formula	space group	system	method	remark	result	observed
TiAl₅	No. 65	V_{Ti}⁰, 36 atoms per supercell	r2SCAN	-	electronic density of states near the Fermi level (within about 0.4 eV) 0.478 states/eV per atom	-
La₂ZrTiO₇	No. 74	La_{Zr}⁰, 44 atoms per supercell	r2SCAN+rVV10	-	M_tot per cell 1 Bohr magnetons; maximum local spin moment 0.202 Bohr magnetons	-
ThCuAsO	P4/nmm	-	SG4	-	electronic density of states near the Fermi level (within about 0.2 eV) 0.054 states/eV per atom; shear modulus (VRH average) 75.31 GPa; VRH Young's modulus 191.9 GPa; elastic modulus C11 271.0 GPa; elastic modulus C12 83.25 GPa; elastic modulus C13 104.8 GPa	-
ReCr2O6	P42/mnm	(101) surface, 8.0 Å film	vdW-DF-C09	doubtful: the gap is so narrow that the bands may be crossed or inverted	theoretical bandgap energy 0.05 eV	-
FeCo6Ga5	Cmmm	-	PET-OMat-S (machine-learned potential)	-	minimum optical phonon frequency ω_min at the Γ point (imaginary modes negative) 103.9 cm⁻¹	-
In₃Bi₃Se₇S	No. 160	-	PET-OMAD-S (machine-learned potential)	-	compression modulus 49 GPa	-
hexagonal lanthanum(III) bromide	No. 176	(0001) surface plane, slab thickness = 11.1 Å	HSE06	-	avg. NN distance rNN 3.017 Å; slab thickness between the outermost nuclei 9.483 Å; shortest interatomic distance 2.924 Å	-
BaPdZnAl	No. 160	(11-20) surface plane, slab thickness = 6.5 Å	WC	-	vacuum work function 2.39 eV	-
orthorhombic InS	Pnnm	Re substituting for In, 1 in 16	revM06	-	M_tot per cell 2 Bohr magnetons; maximum local spin moment 1.856 Bohr magnetons	-
SrZn₂F₆	No. 12	V_{Zn}⁰, 36 atoms per supercell	r2SCAN	-	maximum local spin moment 0.271 Bohr magnetons	-
Bi2CuO4	P4/ncc	Zn substituting for Bi, 1 in 8	HSE06	not the ground state; doubtful: it includes the strain energy of another functional's geometry	energy of substitution 1.54 eV	-
NbNiSn	No. 216	Nbᵢ⁰, 24 atoms per supercell	PBEsol	-	electronic density of states near the Fermi level (within about 0.4 eV) 0.996 states/eV per atom	-
ScAuAg	-	(110) film, about 7 Å thick, with Pd for the outermost Ag	r2SCAN	-	electronic density of states near the Fermi level (within about 0.2 eV) 0.631 states/eV per atom	-
Föppl-structure lithium peroxide	-	Co_{Li} (site 1 of 2), sublattice concentration 1/36	r2SCAN	-	M_tot per cell 2 Bohr magnetons; maximum local spin moment 1.919 Bohr magnetons	-
SnPSe₃	No. 7	-	PBEsol	-	length of lattice vector a 6.813 Å; lattice parameter b 7.641 Å; lattice constant c 11.52 Å; cell angle beta (conventional cell) 124.9 degrees	a = 6.814, b = 7.717, c = 11.694 Å (single crystal, 173 K, single-crystal X-ray diffraction, on the paper's own axes)
rutile-type iridium dioxide	-	Ca_{Ir}, sublattice concentration 1/8	PET-OMat-S (machine-learned potential)	-	energy of substitution -3.63 eV	-
Ta₄NbW	No. 123	(101) surface plane, slab thickness = 9.3 Å	LDA	doubtful: it includes the strain energy of another functional's geometry	surface formation energy 3.14 J/m²	-
Ti4Pd4Zn	I4/mmm	(001) surface, 5.7 Å film	r2SCAN	-	avg. NN distance rNN 2.677 Å; slab thickness between the outermost nuclei 3.699 Å; shortest interatomic distance 2.646 Å	-
CaLaNiCu	No. 38	(110) surface plane, slab thickness = 4.3 Å	PBEsol	-	surface formation energy 0.92 J/m²	-
MgZn₂O₃	No. 164	(10-10) surface plane, slab thickness = 7.8 Å	HSE06	-	theoretical bandgap energy 2.46 eV	MgZn2O3 (alloy, P63mc): band gap 3.99 eV (film, optical transmission)
CdAl4As4S	R3m	Ge substituting for Al (site 3 of 4), 1 in 16	HSE06	-	theoretical E_gap (HOMO-LUMO) 0.000 eV	-
BSe (boron monoselenide)	-	two-dimensional structure	HISS	-	EA 2.26 eV	-
Li2NiO2	P-3m1	(0001) surface, 14.8 Å film	PBEsol	-	maximum local spin moment 1.520 Bohr magnetons	-
Ba₂ZnGa₄Ge₃	No. 115	Zn_{Ge}⁰ (4-fold site), relative to the pure elements, supercell of 30 atoms	MACE-MPA-0 (machine-learned potential)	-	E_f -0.09 eV	-
CsRbLa₂O₄	No. 187	(11-20) surface plane, slab thickness = 7.4 Å	SevenNet-l3i5 (machine-learned potential)	-	surface formation energy 0.45 J/m²	-
CsRbAg₂HfSe₄	No. 3	V_{Rb}⁰, relative to the pure elements, supercell of 36 atoms	HSE06	doubtful: it includes the strain energy of another functional's geometry	E_f 3.35 eV	-
Pd₂NiAg₃Sn₂	No. 6	Pt_{Pd} (site 2 of 2), sublattice concentration 1/8	PBEsol	-	electronic density of states near the Fermi level (within about 0.4 eV) 0.481 states/eV per atom	-
Nb₄Mo₃Cr	No. 123	Zr_{Nb} (8-fold site), sublattice concentration 1/16	PBEsol+DMFT	-	largest long-lived d-shell local moment in the paramagnetic state 0.395 Bohr magnetons; maximum instantaneous local moment of a d shell 2.044 Bohr magnetons	-
LuGe₂TaO₈	No. 82	S_{O} (site 2 of 2), sublattice concentration 1/16	MACE-MPA-0 (machine-learned potential)	-	energy of substitution 4.14 eV	-
Sc₈P₃S₄	No. 12	V_{P}⁰ (site 2 of 2), 30 atoms per supercell	r2SCAN+rVV10	-	electronic density of states near the Fermi level (within about 0.4 eV) 0.450 states/eV per atom	-
LaLuCu₂O₅	No. 8	-	WC	-	electronic density of states near the Fermi level (within about 0.4 eV) 0.242 states/eV per atom	-
Ti₃ZnO	No. 63	V_{O}⁰, relative to the pure elements, supercell of 30 atoms	r2SCAN	-	E_f 6.31 eV	-